First-principles data

Q: What does r2SCAN+rVV10 give for a neutral Pd-on-Sr antisite in SrPd4In (F-43m) (24-atom cell, from the pure elements)?
A: The formation energy E_f is 2.34 eV.

Q: What does r2SCAN give for a thin (10-10)-oriented layer of Rh2In2Sn (thickness t ≈ 8 Å (ordered-cell indices), Pb substitution at the outermost In sites)?
A: The density of states within about 0.2 eV of the Fermi energy is 0.472 states/eV per atom.

Task: estimate the r2SCAN+rVV10 result for Sb substituting for S (site 4 of 4) in MgCd5S6 (R3) (16.7% Sb).
Answer: net spin magnetic moment per cell 0.999 μ_B and largest atomic spin magnetic moment 0.323 μ_B

Task: estimate the DD-r2SCANH result for MnCdAl4O8 (F-43m, cubic).
Answer: magnetic moment 0.36 μ_B/atom

Task: estimate the r2SCAN+rVV10 result for a sheet of 2H-WTe2 (P63/mmc) (1 layer).
Answer: average nearest-neighbor distance 2.725 Å, thickness d from the bottommost to the topmost atom 3.600 Å and lattice parameter a 3.544 Å

Task: estimate the optPBE-vdW result for a neutral La vacancy in La2Sc2Bi2P (I4/mmm) (35-atom cell, from the pure elements) (remark: doubtful: it includes the strain energy of another functional's geometry).
Answer: formation energy E_f 1.79 eV

Task: estimate the r2SCAN+rVV10 result for Zr5FeZn4 (P4/mmm, tetragonal).
Answer: volume 17.8 Å³/atom

Task: estimate the r2SCAN result for a (110) slab of Ti3MoRh2 (P4/mmm, tetragonal) (film 4.4 angstroms in thickness).
Answer: surface energy γ 2.23 J/m2

Task: estimate the r2SCAN result for the (100) surface of NaPdTl2F6 (I4/mmm) (5.9 Å film).
Answer: theoretical band gap 0.00 eV

Q: What does PBEsol give for Pb substituting for Nb (12-fold site) in Nb3B2 (P4/mbm) (4.17% Pb)?
A: The density of states within about 0.4 eV of the Fermi energy is 0.314 states/eV per atom.

Task: estimate the r2SCAN result for a neutral Ni-on-Co antisite (site 3 of 4) in Fe8Co7Ni (I4/mmm) (32-atom cell).
Answer: average outward movement of the atoms coordinating the defect site 0.006 Å and maximum host-atom displacement 0.051 Å

Task: estimate the PBEsol result for zinc substituting for gold (Zn_Au) (site 6 of 7) in Au13Cu2 (P-1, triclinic) (sublattice concentration 1/26).
Answer: substitutional energy -0.56 eV

Task: estimate the r2SCAN result for lead substituting for manganese (Pb_Mn) in Sr2Mn2O5 (Pbam, orthorhombic) (sublattice concentration 1/8) (remark: not the ground state).
Answer: substitutional energy 3.70 eV

Task: estimate the HSE12s result for titanium substituting for vanadium (Ti_V) in strontium pyrovanadate (C2/m, monoclinic) (sublattice concentration 1/6).
Answer: theoretical maximum gap around the Fermi energy 2.882 eV, theoretical electronic gap between occupied and empty levels 2.070 eV, net spin magnetic moment per cell 1 μ_B and largest atomic spin magnetic moment 0.510 μ_B
When undoped Sr2V2O7 (P-1) is measured, the band gap is 2.97 eV (powder, UV-visible absorption edge).

Task: estimate the r2SCAN result for the (0001) surface of Sc4Ir3 (R-3m) (14.6 Å film).
Answer: theoretical band gap 0.00 eV

Task: estimate the r2SCAN+SOC result for a neutral copper monovacancy (V_Cu) (site 1 of 4) in Au2Cu4Sn3Bi3 (P3m1, trigonal) (pure-element reservoirs, 36-atom supercell).
Answer: formation energy E_f 0.08 eV